With r2SCAN, we obtain for Ta3MoO6 (R3, no. 146) a volume per atom of 11.3 Å^3/atom.
With PBEsol, we obtain for α-quartz germanium(IV) oxide (P3_221, no. 154) a volume per atom of 13.7 Å^3/atom. Measurements on GeO2 (P3221) find a volume of 13.54 Å³/atom (298 K, diffraction).